{"compound": "W2S3O3", "space_group": "C2/m", "method": "r²SCAN+rVV10", "density of electronic states g(E) within roughly 0.4 eV on either side of the Fermi level [states/eV per atom]": 0.140}
{"compound": "BaSrLa4Ca2O10", "space_group": "I422", "method": "r2SCAN meta-GGA", "lowest optical phonon frequency at Γ (imaginary shown as negative) [1/cm]": -71.61, "direction-averaged optical dielectric constant": 4.221, "static refractive index n(0) averaged over directions": 2.054, "linear birefringence (e-ray index minus o-ray index)": -0.023}
{"compound": "Y3Au3Ag3AlGa2", "space_group": "Imm2", "method": "GGA-PBEsol", "mean atomic volume [Å^3/atom]": 19.1}
{"compound": "TiRu2Ge", "space_group": "P4/mmm", "experimental value": "TiRu2Ge (Fm-3m): Debye temperature 487 K (polycrystal, calorimetric, low-temperature heat capacity)", "method": "PET-OMAD-S (machine-learned potential)", "elastic stiffness coefficient c44 [GPa]": 106.2, "ν (Hill average)": 0.275, "polycrystalline longitudinal elastic wave velocity vl [km/s]": 6.196, "aggregate shear-wave velocity VS [km/s]": 3.450, "Debye temperature ΘD from the average sound velocity [K]": 479.4}
{"compound": "Cu4Zr2Se3S3", "space_group": "Cm", "method": "PET-MAD-S 1.6 (machine-learned potential)", "mean atomic volume [Å^3/atom]": 20.2}
{"compound": "Hf2SiN", "space_group": "Immm", "method": "r2SCAN meta-GGA", "density of electronic states g(E) within roughly 0.2 eV on either side of the Fermi level [states/eV per atom]": 0.416, "Fermi velocity averaged over the Fermi surface [10⁵ m/s]": 4.741, "isotropic shear modulus μ (Hill approximation) [GPa]": 60.37, "Hill Young's modulus EH [GPa]": 160.6, "ν (Hill average)": 0.330, "polycrystalline longitudinal elastic wave velocity vl [km/s]": 4.669}
{"compound": "wurtzite MnTe", "space_group": "P63mc", "experimental value": "MnTe (P63mc): band gap 2.4 eV (film, UV-Vis absorption)", "method": "r²SCAN+SOC", "remark": "not the ground state", "calculated band gap Eg [eV]": 0.66}
{"compound": "CsCl-type RhMn", "experimental value": "RhMn (tetragonal CuAu (L1_0) type, P4/mmm): ordered moment 2.3 μB (for Mn, 77 K, neutron diffraction)", "method": "GGA-PBEsol", "density of electronic states g(E) within roughly 0.2 eV on either side of the Fermi level [states/eV per atom]": 0.763, "Fermi velocity averaged over the Fermi surface [10⁵ m/s]": 4.139, "degree of spin polarisation around EF [%]": 76.71, "largest atomic spin magnetic moment [μ_B]": 3.428}
{"compound": "Na2ZnO2", "space_group": "I4/mmm", "method": "GGA-PBEsol", "bulk modulus K [GPa]": 48}
{"compound": "In5NAs4", "space_group": "R3m", "method": "PET-OMAD-S (machine-learned potential)", "ΔHf [eV atom⁻¹]": -0.02}
{"compound": "Zr2SSeTe2", "space_group": "P3m1", "system": "+0.5% uniaxial strain along [11-20]", "method": "rVV10", "mean atomic volume [Å^3/atom]": 28.1}
{"compound": "Ga3PAsSb", "space_group": "Imm2", "method": "PET-OMat-S (machine-learned potential)", "lowest optical phonon frequency at Γ (imaginary shown as negative) [1/cm]": 60.04}
{"compound": "IrGe", "space_group": "P4/nmm", "system": "at the lattice parameters of NiGe", "method": "r2SCAN meta-GGA", "in-plane ρ0 × λ (⊥ c) [10⁻¹⁶ Ω m²]": 6.503, "c-axis resistivity–mean free path product [10⁻¹⁶ Ω m²]": 11.28}
{"compound": "PbSbO2I", "space_group": "P21/m", "method": "AM05", "harmonic mean of the directional hole effective masses [m0]": 1.156}
{"compound": "Pd2Ag2Al", "space_group": "I4/mmm", "method": "optB88-vdW", "density of electronic states g(E) within roughly 0.2 eV on either side of the Fermi level [states/eV per atom]": 0.275}
{"compound": "CeNI", "space_group": "P4/nmm", "method": "rVV10", "cell length a [Å]": 4.049, "cell length c [Å]": 9.195, "theoretical density [g/cm3]": 6.191, "mean distance to the closest neighbouring atom [Å]": 2.701}